Simulation summary

At the hybrid DFT (HSE06) level, Rb2NaAlF6 (P-3m1) shows a lowest optical phonon frequency at Γ (imaginary shown as negative) of 38.52 cm-1. At the rVV10 level, Zr2Pt2Se7Te (P3m1) shows a second-order elastic constant C33 of 40.58 GPa, a second-order elastic constant C44 of 15.39 GPa and a ν (Hill average) of 0.261. At the SevenNet-0 (machine-learned potential) level, Nb2W3Ta4 (P-3m1) shows a bulk modulus of 233 GPa. At the rVV10 level, Pb2CdI6 (P-31m) (remark: without LO-TO splitting) shows a top zone-centre optical mode of 114 cm-1. At the EAM (force field) level, Co2NiAl (P4/mmm) (at a pressure of 12 GPa) (remark: doubtful: it relaxed to a cell whose proportions differ from the given one's by over 8%; without LO-TO splitting) shows a top zone-centre optical mode of 378 cm-1. At the AM05 level, Ba2ZnTe2F2 (P-4m2) shows an average high-frequency dielectric constant of 5.852 and a zero-frequency electronic refractive index (directional average) of 2.419. At the DFT (PBEsol) level, B19 WIr (+1.5% biaxial strain in (100), no Poisson relaxation) (remark: without LO-TO splitting) shows a top zone-centre optical mode of 175 cm-1. According to rigid-ion Morse (force field), rutile SnO2 (P42/mnm) (at 15 GPa) has a mean atomic volume of 11.3 A^3/atom. Measurements on SnO2 (P42/mnm) at ambient pressure find a volume of 11.92 Å³/atom (diffraction). At the hybrid DFT (HSE06) level, ScGaN2 (P4mm) shows a mean atomic volume of 10.4 A^3/atom. At the hybrid DFT (HSE06) level, Ba2La4SO7 (R3m) (+1.5% biaxial strain in the (0001) plane) (remark: without LO-TO splitting) shows a top zone-centre optical mode of 457 cm-1. At the mBEEF level, K2CdSnS4 (I-4) shows a mean atomic volume of 29.7 A^3/atom. According to DFT (r2SCAN), SrYAl2Ga2 (Imm2) has a density of states N(E) averaged over approximately E_F ± 0.4 eV of 0.464 states/eV per atom and a maximum zone-centre vibrational frequency of the computational cell of 324.9 cm-1. According to hybrid DFT (HSE06), CaMgPtGe2 (I-4m2) has a bulk modulus of 85 GPa. At the r²SCANh level, BaNiO3 (P63mc) (+2% biaxial strain in (0001), no Poisson relaxation) shows a calculated minimum direct band gap of 2.820 eV. At the DFT (PBEsol) level, Ba2ScO3 (Immm) (remark: without LO-TO splitting) shows a top zone-centre optical mode of 453 cm-1. At the PBEsol+D3(BJ) level, Zn5STe4 (I-4) shows a formation energy per atom of -0.42 eV/atom. According to DFT (PBEsol), Mn3PtAs (P-4m2) has a mean atomic volume of 17.6 A^3/atom. According to rev-vdW-DF2, HfZrS4 (P2/m) (-2.4% biaxial strain in the (001) plane) has a calculated E_gap of 0.56 eV. At the PET-MAD-S 1.6 (machine-learned potential) level, CaLaS2F (P4/nmm) shows a formation energy per atom of -2.93 eV/atom. At the DFT (PBEsol) level, Sr2Sn4Te5S (C2/m) shows a S-wave velocity of the polycrystalline material of 1.927 km s⁻¹ and a θ_D from the mean sound velocity of 202.4 K. At the DFT (r2SCAN) level, CdZn3S3Te (P3m1) (remark: without LO-TO splitting) shows a top zone-centre optical mode of 333 cm-1. According to PET-MAD-S 1.6 (machine-learned potential), In4NP2As (R3m) (at a pressure of 6 GPa) has a lowest optical phonon frequency at Γ (imaginary shown as negative) of 30.76 cm-1. At the DFT (PBEsol) level, EuAg2Zn2 (I4/mmm) shows a lowest optical phonon frequency at Γ (imaginary shown as negative) of 87.28 cm-1. According to r²SCAN+SOC, fluorite-type PtSn2 (Fm-3m) ((111)-plane biaxial strain: +1%) has a density of states N(E) averaged over approximately E_F ± 0.2 eV of 0.323 states/eV per atom, an avg. Fermi velocity v_F of 8.466 10⁵ m/s, a strain energy per atom of 1.787 meV atom⁻¹ and a mean biaxial stress (tension positive) of 1.284 GPa.